{"formula": "Th3Ge2", "sg": "#127", "case": "(101) face, 3.6-Å-thick slab", "xc": "DFT (PBEsol)", "surface energy [J/m²]": 1.68}
{"formula": "rock-salt RbF", "sg": "Fm-3m", "case": "(001) surface, 17.2 Å film", "xc": "AM05", "ionization potential [eV]": 5.35}
{"formula": "Al3InGa2As6", "sg": "#1", "xc": "DFT (PBE)", "hole mass (harmonic mean over directions) [m_e]": 0.158, "energy of mixing from In2GaAs3 and Al2GaAs3 in the Cm structure [meV/atom]": 4.570}
{"formula": "2H-WSSe", "lab value": "WSSe (P3m1): optical gap = 1.84 eV (film, 1 layer, photoluminescence band centre)", "xc": "HSE06@PBE", "calculated band gap [eV]": 1.36}
{"formula": "NbAsP", "sg": "#12", "case": "(100) face, 12.1-Å-thick slab", "xc": "DFT (PBEsol)", "remark": "doubtful: it includes the strain energy of another functional's geometry", "surface energy [J/m²]": 1.67}
{"formula": "zinc selenide (ZnSe)", "sg": "#129", "case": "nanosheet, 4 layers thick", "xc": "PET-OMAD-S+D3(BJ) (machine-learned potential)", "cleavage energy [J/m²]": 0.64}
{"formula": "AgBiPI", "sg": "#160", "xc": "MACE-MPA-0 (machine-learned potential)", "bulk modulus [GPa]": 21}
{"formula": "beta-copper(I) tetraiodomercurate(II)", "xc": "MACE-MPA-0 (machine-learned potential)", "energy of formation [eV per atom]": -0.38}
{"formula": "Hf2Pd", "sg": "I4/mmm", "case": "Zr substituting for Hf, 10% Zr", "xc": "r2SCAN meta-GGA", "remark": "doubtful", "density of states within about 0.4 eV of the Fermi level [states/eV per atom]": 0.626}
{"formula": "Sr2PdO3", "sg": "#71", "case": "Fe-on-Pd substitution, site fraction 1/5", "xc": "DFT (PBEsol)", "remark": "doubtful: the moment doesn't fit the electron count, so bands are partly filled on this k-mesh", "calculated gap between filled and empty levels [eV]": 0.000}
{"formula": "W2S3Se", "sg": "#8", "case": "nanosheet, 2 layers thick", "xc": "HSE06@PBE", "remark": "doubtful", "ionization potential [eV]": 5.73}
{"formula": "Na2CuF4", "sg": "P21/c", "case": "(010) surface, 4.6 Å film", "xc": "DFT (PBEsol)", "largest spin moment on one atom [μB]": 0.674}
{"formula": "GaAlAsSb", "sg": "#156", "case": "(11-20) face, 4.2-Å-thick slab", "xc": "DFT-LDA", "ionization potential [eV]": 5.60}
{"formula": "SnGe", "sg": "Pmma", "case": "(001) surface, 18.8 Å film, hydrogen-capped", "xc": "r2SCAN meta-GGA", "remark": "doubtful", "density of states within about 0.2 eV of the Fermi level [states/eV per atom]": 0.040}
{"formula": "rock-salt LaTe", "sg": "Fm-3m", "case": "(001) surface, 16.2 Å film", "xc": "DFT (PBE)", "mean distance to the nearest neighbour [Å]": 3.186, "distance between the film's outermost nuclei [Å]": 13.46, "shortest distance between two atoms [Å]": 3.101}
{"formula": "chalcopyrite BeSiAs2", "sg": "#122", "xc": "PET-OMat-S (machine-learned potential)", "energy of formation [eV per atom]": -0.22}